Within GGA-PBE, a (111) slab of indium (~8 Å thick, outermost In replaced by Ti) is found to have a WF of 3.63 eV.
Br-site S (SBr) in PbFCl-type gadolinium oxybromide (1/8 substitution) was studied in GGA-PBE, where its unit cell dimension a equals 3.903 Å, its c-axis length equals 8.969 Å, its ⟨dNN⟩ (dopant site, 18-fold coordination) equals 3.746 Å and its volumetric strain based on volume per atom equals -1.702 %.
Within r²SCAN, orthorhombic Nb₃Ti₅Si₈ (Cmmm) is found to have a unit cell dimension a of 8.935 Å, a lattice parameter b of 15.07 Å and a c-axis length of 3.566 Å.
Within GGA-PBE, cubic BaCaZr₂O₆ (Fm-3m) is found to have a B0 of 153 GPa.
orthorhombic Cu₃NbSe₂S₂ (Cmm2) was studied in r2SCAN+D3(BJ)-ATM, where its low-frequency dielectric constant equals 7.0.
Within DFT-LDA, a 2D sheet of hexagonal tungsten disulfide (P6₃/mmc) (4L) is found to have a valence band maximum below the vacuum level of 5.26 eV. Measurements on WS2 (R3m) find an ionisation energy of 5.74 eV (film, 1 layer).
The (0 0 1) face of monoclinic KAgSiO₃ (C2/c) (d_slab = 5.0 Å) was studied in PBE0@PBE, where its valence band maximum below the vacuum level equals 5.99 eV.
Within rSCAN, WMoSi4 (Cmmm) is found to have a calculated band gap Eg of 0.00 eV.
The (0 1 0) face of orthorhombic Li₂Ga (Cmcm) (d_slab = 4.7 Å) was studied in GGA-PBEsol, where its DOS near EF (about ±0.2 eV) equals 0.514 states/eV per atom.
A sheet of PtSeTe (P3m1) (5 layers) was studied in PBE+D3(BJ), where its cleaving energy equals 0.93 J/m².
The (111) surface of L12 Pt3Fe (Pm-3m) (8.9 Å film) was studied in vdW-DF-cx (remark: not the ground state; doubtful), where its net magnetization equals 1.02 μB/atom.
Within GGA-PBEsol, the (1 1 0) face of cubic aluminum phosphide (d_slab = 3.9 Å) is found to have a valence band maximum below the vacuum level of 6.06 eV.